Simulation summary

Task: estimate the r2SCAN result for Al2GaLi (P4/mmm).
Answer: volume per atom 15.7 Å3/atom

Q: What does r²SCAN+rVV10 give for AgBrCl6 (R-3)?
A: The volume per atom is 24.4 Å3/atom.

Task: estimate the PBEsol result for PbTh (Fm-3m).
Answer: volume per atom 32.8 Å3/atom
Experimentally, PbTh (I41/amd) has a volume of 29.15 Å³/atom (diffraction).

Task: estimate the r2SCAN result for Ir3UB2 (P6/mmm).
Answer: volume per atom 13.5 Å3/atom
Experiment gives it a volume of 13.24 Å³/atom (diffraction).

Q: What does r2SCAN give for hafnium monohydride (HfH) (P42/mmc)?
A: The volume per atom is 12.3 Å3/atom.

Q: What does r2SCAN give for BiAuMg (F-43m)?
A: The volume per atom is 24.4 Å3/atom.

Q: What does PBEsol give for Cu3Na3P2 (R-3m)?
A: The volume per atom is 18.1 Å3/atom.

Task: estimate the r2SCAN result for Nb2GeB2 (P63/mmc).
Answer: volume per atom 12.4 Å3/atom

Q: What does r2SCAN give for MgZnSi2As4 (I-4)?
A: The volume per atom is 22.4 Å3/atom.

Task: estimate the r2SCAN result for Zn2Ni3Ca (P-62m).
Answer: volume per atom 14.6 Å3/atom

Task: estimate the r²SCAN+rVV10 result for NbPS (Immm).
Answer: volume per atom 16.2 Å3/atom
Experimentally, it has a volume of 16.08 Å³/atom (diffraction).

Task: estimate the r2SCAN result for CaTaO2N (Cc).
Answer: volume per atom 12.1 Å3/atom